Q: What does DFT-PBEsol give for ZnPdPt2O6 (space group Cmmm)?
A: The isochoric thermal pressure coefficient γ$_{V}$ at 300 K calculated with PBEsol is 3.84 MPa/K and the absolute value of the average CLTE at 300 K, calculated with PBEsol is 6.1 ×10⁻⁶ K⁻¹.

Q: What does r²SCAN+rVV10 give for tetragonal Ga$_{2}$S$_{2}$Te (space group I4$_{1}$md)?
A: The formation enthalpy is -0.69 eV/atom.

Q: What does DFT (r2SCAN) give for HoCuAs2 (space group P4/nmm, tetragonal)?
A: The average volume per atom is 18.4 Å³/atom.
Experimentally, HoCuAs2 (P4/nmm) has a volume of 18.34 Å³/atom (diffraction).

Task: estimate the r²SCAN, from the optical spectrum result for cubic CuNaSb (space group F$\bar{4}$3m).
Answer: Drude plasma energy ħω_p 5.50 eV

Task: estimate the hybrid DFT (HSE06) result for spinel MgSc2Se4 (space group Fd-3m).
Answer: total magnetic moment per atom 0.00 μB/atom

Task: estimate the DFT (r2SCAN) result for cubic Ag$_{3}$Pd (space group Pm$\bar{3}$m).
Answer: volumetric mass density 10.76 g/cm³, energy relative to competing phases -1 meV/atom, cohesive energy (E$_{coh}$) 3.25 eV/atom and electronic DOS g(E$_{F}$) 0.29 per eV per atom

Task: estimate the r²SCAN, averaged at 300 K result for SiN (space group Cmc21).
Answer: ⟨m$_{h}$*⟩ 0.62 mₑ

Task: estimate the Boltzmann equation in r²SCAN result for tetragonal CuGaGe$_{2}$P$_{4}$ (space group P$\bar{4}$2m) (temperature: 300).
Answer: r2SCAN direction-averaged lattice thermal conductivity κ$_{L}$ at 300 K 56.7 W m-1 K-1

Task: estimate the r²SCAN with the coupling to phonons result for hexagonal Al$_{2}$Ba$_{2}$GeSi (space group P$\bar{6}$m2).
Answer: linear specific heat coefficient at the r2SCAN level 15.86 mJ/(mol K²)

Q: What does DFT (r2SCAN) give for orthorhombic CoCsH$_{5}$Rb (space group Amm2)?
A: The formation enthalpy is -0.19 eV/atom.

Task: estimate the DFT-PBEsol result for trigonal CaPo$_{2}$SbY$_{2}$ (space group P$\bar{3}$m1).
Answer: logarithmic average phonon frequency ω$_{log}$ 12.2 meV and twice the first moment of the Eliashberg function α²F(ω) 40 meV²

Task: estimate the DFT (r2SCAN) result for rhombohedral BaCO$_{3}$ (space group R32).
Answer: average volume per atom 17.0 Å³/atom
As measured, BaCO3 (Pnma) has a volume of 15.22 Å³/atom (diffraction).